Simulation summary

Compound	Symmetry	System	Method	Remark	Result	experimental value
YTaO4	P21	neutral Y interstitial, 24-atom cell, from the pure elements	rev-vdW-DF2	doubtful: it includes the strain energy of another functional's geometry	formation enthalpy 3.23 eV	-
BaSrHf2O6	P4/mmm	-	SevenNet-l3i5 (machine-learned potential)	-	cell volume per atom 14.5 Å3/atom	-
ordered Cs0.2K0.8	C2/m	-	LDA	-	cell volume per atom 70.0 Å3/atom	-
Ni3Sn-type Mg0.75Cd0.25(0001) surface	-	10.1 Å thick film	PBE	-	calculated VBM–CBM gap 0.00 eV	-
In5AlN6	P3m1	neutral In vacancy (site 3 of 5), 36-atom cell	PBEsol	-	net magnetic moment of the simulation cell (spin only) 2.963 μB; largest local spin magnetic moment μ_spin 0.477 μB	-
boron nitride	Fmm2	neutral hydrogen interstitial defect, biaxial ε∥ = +0.75% on (010), 24 atoms/cell	rev-vdW-DF2	doubtful: the moment doesn't fit the electron count, so bands are partly filled on this k-mesh	net magnetic moment of the simulation cell (spin only) 0.594 μB; largest local spin magnetic moment μ_spin 0.045 μB	-
TiWAl6	P4/mmm	neutral titanium vacancy, 32-atom simulation cell	PBE	-	DOS within ~0.4 eV of EF 0.402 states/eV per atom	-
WMoS3Se	Cm	sheet, 1 layer	HSE06@PBE	doubtful	ionization potential 6.04 eV	-
NiAu(10-10) surface	R-3m	6.5 Å thick film	PBE	-	E_surf 1.01 J m-2	-
tetragonal SrHfO3	I4/mcm	-	SCAN	-	calculated VBM–CBM gap 4.52 eV	SrHfO3 (cubic perovskite, Pm-3m): band gap 6.1 eV
BiSbSe3	R3m	ultrathin sheet, 1 layer thick	HSE06@PBE	doubtful	EA 4.69 eV	-
WTaSe2Te2	P3m1	Cl substituting for Se (next to 3 W), 1 in 8	LDA	doubtful: it includes the strain energy of another functional's geometry	substitution energy 0.15 eV	-
BaSrZnAs2(11-20) surface	P3m1	8.7 Å thick film	PET-OMat-S (machine-learned potential)	-	E_surf 0.28 J m-2	-
Si5CSn4	P1	-	PBE	-	cell volume per atom 23.1 Å3/atom	-
Ga3PAs2	Imm2	(100) surface, 5.9 Å film	PBE	doubtful: it includes the strain energy of another functional's geometry	E_surf 0.68 J m-2	-
CsAuO	Cmcm	(100) surface, 5.8 Å film	PBE	doubtful: it includes the strain energy of another functional's geometry	E_surf 0.19 J m-2	-
TaMoSe4	C2/m	sheet, 1 layer	LDA	-	calculated VBM–CBM gap 0.00 eV	-
La2NiPd3Zn3Ge3	P3m1	-	PBEsol	-	calculated density 8.451 g/cm3; avg. NN distance rNN 2.658 Å; a-axis length 5.373 Å; unit cell dimension c 8.409 Å; average distance from Pd to its 6 nearest neighbors 2.631 Å; average distance from Ni to its 6 nearest neighbors 2.559 Å	-
fcc cobalt	-	-	LDA	-	DOS within ~0.4 eV of EF 1.297 states/eV per atom; spin polarization around the Fermi energy -39.75 %; largest local spin magnetic moment μ_spin 1.565 μB; intraband plasma frequency ωp (isotropic average) 7.455 eV; bulk resistivity × MFP, directional mean 4.388 10⁻¹⁶ Ω m²	Co (P63/mmc): plasma energy 3.97 eV (Drude fit by eye to infrared optical constants), product of resistivity and mean free path 12.2 10⁻¹⁶ Ω m² (film, by Fuchs' model, Fuchs-Sondheimer fit of resistivity against thickness); Co (cubic close-packed (fcc), nanocrystalline, Fm-3m): ordered moment 1.8 μB (film, 21.6 nm, for Co, 300 K, SQUID magnetometry)
VMoN2(11-20) surface	P-6m2	4.2 Å thick film	PBEsol	-	DOS within ~0.2 eV of EF 0.891 states/eV per atom	-
SnGeO4	I-4m2	(100) surface, 7.8 Å film	AM05	-	ionization potential 6.47 eV	-
Sc6GaTe2	P-62m	-	PBE	-	DOS within ~0.4 eV of EF 1.069 states/eV per atom	-
cadmium pyrovanadate(110) surface	C2/m	11.1 Å thick film	B3LYP	-	calculated smallest direct gap 4.495 eV	-
manganese phosphide	-	(100) surface slab, film thickness ~8 Å	PBE	-	net magnetization 1.01 μ_B/atom	-
ordered Sn0.5Si0.25Ge0.25(110) surface	Imm2	12.4 Å layer with hydrogen surface passivation	PBE	-	centre-to-centre vertical distance between the film's highest and lowest atoms other than hydrogen 11.74 Å; closest contact distance among atoms other than hydrogen 2.440 Å	-
ordered Al0.75In0.25Sb	P-43m	neutral antisite aluminum on the antimony sublattice, 32-atom simulation cell	LDA	-	largest local spin magnetic moment μ_spin 0.000 μB	-
MgCdZn2SeS3	Cm	-	LDA	-	mh* (harmonic average over directions) 0.353 mₑ; excess enthalpy over a mechanical mixture of Cm MgCdZn2Se4 and Cm MgCdZn2S4 7.888 meV/atom	-
SrPbMgMoO6	I-4	-	PBEsol	-	ΔHf -2.34 eV atom⁻¹	-
WVS4	P-6m2	-	vdW-DF-C09	-	DOS within ~0.4 eV of EF 0.330 states/eV per atom; spin polarization around the Fermi energy -14.21 %; largest local spin magnetic moment μ_spin 0.611 μB	-
In3Ga2N5	Cm	Pb substituting for In (site 1 of 3), 1 in 9	PET-OMat-S (machine-learned potential)	-	substitution energy 1.79 eV	-
ScGaO3	R32	-	PBE	doubtful	mh* (harmonic average over directions) 1.433 mₑ	-
wurtzite aluminum arsenide(10-10) surface	-	7.0 Å thick film	r2SCAN+D3(BJ)	-	ionization potential 5.66 eV	AlAs (F-43m): ionisation energy 6 eV